Computed values

When MoInO2 [R-3m, #166] is calculated with PBEsol, the average volume per atom is 12.9 Å^3/atom.
When NbSnO4 [Cmmm, #65] is calculated with PBEsol, the average volume per atom is 12.1 Å^3/atom.
We ran PBEsol on Sb3Se3O [P63/m, #176] and found that its average volume per atom is 25.6 Å^3/atom.
When Pd7AgCuSn3 [Imm2, #44] is calculated with MACE-MPA-0 (machine-learned potential), the average volume per atom is 16.5 Å^3/atom.
We ran r2SCAN+rVV10 on SnZn4Se4Te [R3m] and found that its average volume per atom is 20.9 Å^3/atom.
When In2STe2 [C2/m] is calculated with rev-vdW-DF2, the average volume per atom is 35.3 Å^3/atom.
We ran PBEsol on hafnium nitride (HfN) [P63/mmc, #194] (uniaxial strain ε = -1.5% along [0001]) and found that its average volume per atom is 11.4 Å^3/atom. When unstrained HfN (Fm-3m) is measured, the volume is 11.53 Å³/atom (diffraction).
We ran PET-OMat-S (machine-learned potential) on ordered K0.2Na0.8Br [Immm, #71] and found that its average volume per atom is 29.7 Å^3/atom.
When dipotassium ditelluride (KTe) [Pbam, #55] is calculated with MACE-MPA-0+D3(BJ) (machine-learned potential), the average volume per atom is 34.5 Å^3/atom. Experiment gives KTe (P63/mmc) a volume of 42.70 Å³/atom (diffraction).
When neptunium (Np) [Im-3m, #229] is calculated with CHGNet 0.3.0 (machine-learned potential), the average volume per atom is 17.8 Å^3/atom. Experimentally, Np (Pnma) has a volume of 19.22 Å³/atom (diffraction).
When Sc4PdPt2Ga [R-3m, #166] (uniaxial strain ε = +0.75% along [0001]) is calculated with HSE06, the average volume per atom is 18.1 Å^3/atom.
We ran PBEsol on Ba2Zn3 [R-3m, #166] and found that its average volume per atom is 31.4 Å^3/atom.
We ran r2SCAN+rVV10 on Ga2Bi2Se5 [P-3m1, #164] and found that its average volume per atom is 25.1 Å^3/atom.
We ran rev-vdW-DF2 on tungsten ditelluride (WTe2) [P-6m2, #187] and found that its average volume per atom is 26.0 Å^3/atom.
When Nb7Ru [Im-3m] is calculated with GFN1-xTB (tight binding), the average volume per atom is 18.1 Å^3/atom.
We ran PBEsol on MnNi7 [Fm-3m] (at 16 GPa) and found that its average volume per atom is 10.0 Å^3/atom.
We ran HSE06 on ordered Cu2ZnSi0.5Ge0.5S4 [C2, #5] (uniaxial strain ε = +1% along [010]) and found that its average volume per atom is 18.7 Å^3/atom.
We ran PBEsol on RuAu3Al4 [P4/mmm, #123] and found that its average volume per atom is 15.1 Å^3/atom.
We ran PBEsol on USbSe [P4/nmm, #129] and found that its average volume per atom is 23.6 Å^3/atom. Experiment gives USbSe (P4/nmm) a volume of 25.20 Å³/atom (diffraction).
When copper(II) sulfide (CuS) [P63/mmc, #194] is calculated with r2SCAN, the average volume per atom is 14.7 Å^3/atom. Experimentally, CuS (Cmcm) has a volume of 16.71 Å³/atom (8 K, diffraction).
We ran HSE06 on ordered CdSe0.5Te0.5 [P3m1, #156] ((11-20) biaxial strain, ε = +3%) and found that its average volume per atom is 33.1 Å^3/atom.
When SrSnV2O8 [P-3m1] is calculated with PBEsol, the average volume per atom is 15.3 Å^3/atom.
We ran PBEsol on Pu2InGa [P4/mmm] and found that its average volume per atom is 21.8 Å^3/atom.
When Li4HF3 [Pm-3m, #221] (uniaxial strain ε = +0.75% along [111]) is calculated with r2SCAN, the average volume per atom is 7.9 Å^3/atom.